First-principles data

## TiMoN2 in R-3m
GGA-PBE results
average volume per atom: 9.8 Å^3/atom

## Bi1 In2 Sb1 in P4mm
PBE+D3(BJ) results
lattice parameter a: 4.881 Å
cell parameter along the c axis: 4.783 Å
density ρ: 8.165 g cm⁻³
average nearest-neighbour interatomic distance: 3.075 Å
shortest Bi nearest-neighbour distance: 3.116 Å
maximum distance from Bi to its first-shell neighbors: 3.116 Å

## BST 50/50 in Cm, +4.5% equibiaxial strain in (001)
r²SCAN results
average volume per atom: 13.2 Å^3/atom

## intermetallic BaBi2 in P6/mmm
PET-MAD-S 1.6 (machine-learned potential) results
remark: without LO-TO splitting
highest optical phonon frequency at Γ: 83 cm⁻¹

## RuRhCo2 in P3m1, +1.5% biaxial strain in the (0001) plane
GGA-PBEsol results
average volume per atom: 12.4 Å^3/atom

## B1 Ga1 P2 in R3m, under uniaxial strain of -0.5% in the [0001] direction
GGA-PBEsol results
lowest Γ-point phonon frequency excluding acoustic modes (imaginary reported as negative): 122.0 cm⁻¹

## gallium monoselenide, freestanding sheet, constrained to the GaS lattice
GGA-PBEsol results
remark: doubtful
E_vac − E_CBM: 3.64 eV

## Na2Li3F5 in I4/mmm
GGA-PBEsol results
enthalpy of formation: -2.81 eV atom⁻¹

## ZrMoS5 in I4mm, at 6 GPa
GFN1-xTB (tight binding) results
average volume per atom: 22.6 Å^3/atom

## diboron triselenide in R-3c
r²SCAN+rVV10 results
density ρ: 4.037 g cm⁻³
average nearest-neighbour interatomic distance: 1.958 Å
lattice parameter a: 5.814 Å
cell parameter along the c axis: 21.80 Å
average of the 2 shortest interatomic distances from the Se site: 1.958 Å

## Mo1 S1 Te1 in R3m, P = 2 GPa
GGA-PBE results
remark: doubtful: the gap is so narrow that the bands may be inverted
harmonic mean of the directional hole effective masses: 0.776 mₑ

## Sn4SSe2Te in Pmmm
GGA-PBEsol results
Voigt–Reuss–Hill shear modulus: 24.97 GPa
Young's modulus E in the Hill approximation: 65.10 GPa
polycrystalline Poisson's ratio ν (Hill average): 0.304
longitudinal sound speed in the polycrystalline material: 3.793 km/s
polycrystalline shear wave velocity: 2.014 km/s
θD^el: 224.1 K

## strontium tin oxide in P4/mbm
GGA-PBE results
lattice parameter a: 5.745 Å
cell parameter along the c axis: 4.180 Å
density ρ: 6.122 g cm⁻³
average nearest-neighbour interatomic distance: 2.190 Å
shortest Sr nearest-neighbour distance: 2.626 Å
maximum distance from Sr to its first-shell neighbors: 2.872 Å
experiment: SrSnO3 (orthorhombic, Pnma): density = 6.56 g/cm³ (powder, X-ray density)

## Cd2SSe in I212121, +1% biaxial strain in the (001) plane
LDA results
harmonic mean of the directional hole effective masses: 0.141 mₑ

## Si2P2O in Cmc21
GGA-PBE results
average electron effective mass: 0.47 mₑ

## cadmium mercury telluride CdHgTe2 in P3m1, +0.5% equibiaxial strain in (0001)
HSE results
calculated band gap Eg: 0.34 eV

## cobalt nickel silicide Co2NiSi6 in Fmmm
PET-OMat-S (machine-learned potential) results
average volume per atom: 12.9 Å^3/atom

## Ge2 Si3 in R3m
MACE-MPA-0 (machine-learned potential) results
average volume per atom: 21.5 Å^3/atom

## copper difluoride, freestanding sheet
HSE results
E_vac − E_CBM: 4.96 eV

## intermetallic RhCo in P-6m2, -1% equibiaxial strain in (0001)
GGA-PBE results
DOS near EF (about ±0.2 eV): 1.048 states/eV per atom
Fermi velocity averaged over the Fermi surface: 3.741 10⁵ m/s
spin polarization around the Fermi energy: -27.74 %
maximum local spin moment: 2.003 μ_B
E(ε) − E(0): 4.212 meV atom⁻¹
average in-plane stress (σxx + σyy)/2 (tensile > 0): -4.888 GPa

## lead tin titanium oxide Pb2SnTiO6 in P4/mmm
SevenNet-l3i5 (machine-learned potential) results
incompressibility: 156 GPa

## wurtzite boron monophosphide in P6_3mc, under uniaxial strain of +1.5% in the [11-20] direction
GW (G₀W₀@PBE) results
calculated minimum vertical band gap: 3.417 eV
experiment: BP (F-43m): smallest direct gap = 4.25 eV (film, photo- and electroreflectance)

## praseodymium nickel antimonide PrNi2Sb2 in I4/mmm
GGA-PBE results
remark: not the ground state
average volume per atom: 20.6 Å^3/atom

## Ge1 Si7 in P-43m
PW91 results
remark: without LO-TO splitting
highest optical phonon frequency at Γ: 486 cm⁻¹

## intermetallic CaCdSn2 in P4/mmm
LDA results
DOS near EF (about ±0.2 eV): 0.413 states/eV per atom

## gold in Im-3m
CHGNet 0.3.0 (machine-learned potential) results
average volume per atom: 18.2 Å^3/atom
experiment: Au (Fm-3m): volume = 16.88 Å³/atom (293 K, diffraction)

## intermetallic VCo2Al in Fm-3m
BLYP results
calculated band gap Eg: 0.00 eV

## zirconium platinum sulfide Zr3PtS8 in R-3m, -3% equibiaxial strain in (11-20)
GFN1-xTB (tight binding) results
calculated minimum vertical band gap: 0.615 eV

## Cd2 S1 Te1 in P-4m2
PET-OMAD-S+D3(BJ) (machine-learned potential) results
enthalpy of formation: -0.44 eV atom⁻¹

## barium nickel chromium fluoride BaNiCrF7 in C2
PBE+U results
average volume per atom: 13.6 Å^3/atom

## Ta2IrAl in Pmmm
r²SCAN results
DOS near EF (about ±0.2 eV): 0.578 states/eV per atom
Fermi velocity averaged over the Fermi surface: 4.412 10⁵ m/s

## manganese iron gallium oxide MnFeGa4O8 in F-43m
GGA-PBEsol results
remark: not the ground state
net spin moment: 0.65 Bohr magnetons per atom